DFT results

When Ca3WO6 (P21/c) is measured, a = 5.54, b = 5.79 Å (powder XRD, on the paper's own axes). With MS2, we obtain for double perovskite tricalcium tungstate a length of lattice vector a of 5.526 angstrom, a length of lattice vector b of 5.812 angstrom, a lattice parameter c of 9.698 angstrom and a beta of 124.51 degrees.
In experiments on Zr (P63/mmc), a = 3.232, c = 5.148 Å (α, hP2, 298 K). With DFT-PBE, we obtain for α-Zr (space group P63/mmc) a length of lattice vector a of 3.232 angstrom and a lattice parameter c of 5.172 angstrom.
Calculations on SnGaKSe₄ (space group #23) with r2SCAN0 yield a length of lattice vector a of 6.436 angstrom, a length of lattice vector b of 8.310 angstrom and a lattice parameter c of 8.295 angstrom.
Calculations on Zn₂MoO₇Se (space group #4) with LAK yield a length of lattice vector a of 5.181 angstrom, a length of lattice vector b of 8.370 angstrom, a lattice parameter c of 7.287 angstrom and a beta of 98.50 degrees.
Experimentally, V2AlC (P63/mmc) has a = 2.91, c = 13.14 Å (powder, XRD). With HSE06+D3, we obtain for vanadium aluminium carbide MAX phase (space group #194) a length of lattice vector a of 2.831 angstrom and a lattice parameter c of 12.823 angstrom.
When Sn (Fd-3m) is measured, a = 6.493 Å (diamond cubic). With rVV10, we obtain for α-elemental tin (space group #227) a length of lattice vector a of 6.686 angstrom.
Experimentally, MgLa (Pm-3m) has a = 3.965 Å (CsCl type, 298 K). With revTPSS, we obtain for B2 MgLa a length of lattice vector a of 3.935 angstrom.
When PtHg (P4/mmm) is measured, a = 2.971, c = 3.825 Å (diffraction). With optB86b-vdW, we obtain for PtHg (space group P4/mmm) a length of lattice vector a of 2.997 angstrom and a lattice parameter c of 3.926 angstrom.
Measurements on CaAl2Si2O7(OH)2·H2O (Cmcm) find a = 5.852, b = 8.797, c = 13.126 Å (296 K, diffraction, on the paper's own axes). With r2SCANh, we obtain for lawsonite (CaAl₂Si₂O₇(OH)₂·H₂O) (space group #63) a length of lattice vector a of 5.809 angstrom, a length of lattice vector b of 8.806 angstrom and a lattice parameter c of 13.108 angstrom.
When Al2Fe3Si3O12 (Ia-3d) is measured, a = 11.526 Å (almandine). Calculations on almandine (Al₂Fe₃Si₃O₁₂) with r2SCAN+rVV10 yield a length of lattice vector a of 11.484 angstrom.
Experiment gives InSb2Se4Br (C2/m) a = 20.772, b = 4.002, c = 11.939 Å (293 K, X-ray diffraction, on the paper's own axes). With B3LYP, we obtain for InSb2Se4Br (space group C2/m) (remark: it relaxed far from the starting structure) a length of lattice vector a of 23.758 angstrom, a length of lattice vector b of 4.076 angstrom, a lattice parameter c of 14.810 angstrom and a beta of 126.67 degrees.
As measured, Hf2SnC (P63/mmc) has a = 3.32, c = 14.388 Å. Calculations on hafnium tin carbide MAX phase with rev-vdW-DF2 yield a length of lattice vector a of 3.331 angstrom and a lattice parameter c of 14.362 angstrom.
When Bi3TeO9B (P63) is measured, a = 8.751, c = 5.898 Å (293 K, diffraction). With DFT-HSE06, we obtain for Bi₃TeO₉B (space group #173) a length of lattice vector a of 8.833 angstrom and a lattice parameter c of 5.886 angstrom.
As measured, CdSiO3 (P21/c) has a = 6.946, b = 7.256, c = 15.07 Å (on the paper's own axes). Calculations on CdSiO3 (space group P21/c) with DFT-PBEsol yield a length of lattice vector a of 6.977 angstrom, a length of lattice vector b of 7.284 angstrom and a lattice parameter c of 15.061 angstrom.
Measurements on Cr5Ge3 (I4/mcm) find a = 9.41, c = 4.783 Å (D8_m (W5Si3 type)). Calculations on Cr₅Ge₃ (space group #140) with PBE0 yield a length of lattice vector a of 10.042 angstrom and a lattice parameter c of 4.990 angstrom.
Measurements on RuAl (Pm-3m) find a = 2.992 Å (diffraction). Calculations on B2 ruthenium monoaluminide (space group #221) with SCAN yield a length of lattice vector a of 2.966 angstrom.
With PBE0, we obtain for Gd(NO3)(OH)2 (space group P21) a length of lattice vector a of 6.406 angstrom, a length of lattice vector b of 3.736 angstrom, a lattice parameter c of 7.809 angstrom and a beta of 95.94 degrees.
In experiments on AlNdGe (I41md), a = 4.231, c = 14.636 Å (tetragonal LaPtSi type, 173 K, single crystal x-ray diffraction). With PBE0, we obtain for AlNdGe (space group #109) a length of lattice vector a of 4.253 angstrom and a lattice parameter c of 14.641 angstrom.
With DFT-r2SCAN, we obtain for Ag₂KSbS₃ (space group #2) a length of lattice vector a of 6.792 angstrom, a length of lattice vector b of 9.429 angstrom, a lattice parameter c of 10.981 angstrom, an α of 91.10 degrees, a beta of 92.99 degrees and an angle between the a and b axes of 90.33 degrees.
When GaTi2N (P63/mmc) is measured, a = 3.004 Å (hexagonal). Calculations on GaTi₂N (space group #194) with HSEsol yield a length of lattice vector a of 2.957 angstrom and a lattice parameter c of 13.178 angstrom.
Calculations on alpha-Sb₅O₇I with vdW-DF-cx yield a length of lattice vector a of 6.739 angstrom, a length of lattice vector b of 12.524 angstrom, a lattice parameter c of 13.321 angstrom and a beta of 121.28 degrees.
Measurements on Pd2HfIn (Fm-3m) find a = 6.53 Å (polycrystal, powder XRD). Calculations on Pd2HfIn (space group Fm-3m) with HSEsol yield a length of lattice vector a of 6.492 angstrom.
Measurements on CsO2 (I4/mmm) find a = 4.459, c = 7.332 Å (290 K, time-of-flight neutron powder diffraction). Calculations on tetragonal CsO2 (space group I4/mmm) with optB88-vdW yield a length of lattice vector a of 4.349 angstrom and a lattice parameter c of 7.255 angstrom.
In experiments on BaBr2 (Pnma), a = 8.276, b = 4.956, c = 9.919 Å (quoted from Brackett et al., on the paper's own axes). With revPBE+D3, we obtain for cotunnite-type barium dibromide a length of lattice vector a of 8.233 angstrom, a length of lattice vector b of 4.969 angstrom and a lattice parameter c of 9.926 angstrom.
Experimentally, CsNbB2O6 (Pmn21) has a = 7.527, b = 3.988, c = 9.717 Å (diffraction, on the paper's own axes). With revPBE, we obtain for CsNbB2O6 (space group Pmn21) a length of lattice vector a of 7.652 angstrom, a length of lattice vector b of 4.266 angstrom and a lattice parameter c of 9.922 angstrom.
In the lab, AuHf (P4/nmm) shows a = 3.46 Å (TiCu type (B11)). Calculations on AuHf (space group #129) with optB88-vdW yield a length of lattice vector a of 3.503 angstrom and a lattice parameter c of 6.347 angstrom.
In experiments on BiPdGd (F-43m), a = 6.68 Å (single crystal, XRD on crystal facets). Calculations on half-Heusler BiPdGd with PBE0 yield a length of lattice vector a of 6.722 angstrom.
In experiments on Co2VGa (Fm-3m), a = 5.779 Å (Heusler). Calculations on Co2VGa (space group Fm-3m) with OFR2 yield a length of lattice vector a of 5.691 angstrom.
Experimentally, Lu7CsS11 (Cmce) has a = 15.228, b = 13.357, c = 18.777 Å (293 K, diffraction, on the paper's own axes). With RPBE, we obtain for Lu₇CsS₁₁ (space group #64) a length of lattice vector a of 15.632 angstrom, a length of lattice vector b of 13.580 angstrom and a lattice parameter c of 19.122 angstrom.
Measurements on Cs2TeBr6 (Fm-3m) find a = 10.869 Å (powder, synchrotron X-ray diffraction). Calculations on vacancy-ordered double perovskite cesium hexabromotellurate(IV) (space group #225) with r2SCAN+rVV10 yield a length of lattice vector a of 10.866 angstrom.
Experiment gives CoCO3 (R-3c) a = 4.66, c = 14.979 Å (calcite structure, powder, 300 K, energy-dispersive XRD). With rVV10, we obtain for spherocobaltite (cobaltous carbonate) a length of lattice vector a of 4.699 angstrom and a lattice parameter c of 14.911 angstrom.
In the lab, NaI (Fm-3m) shows a = 6.47 Å. With BEEF-vdW, we obtain for rocksalt sodium iodide a length of lattice vector a of 6.537 angstrom.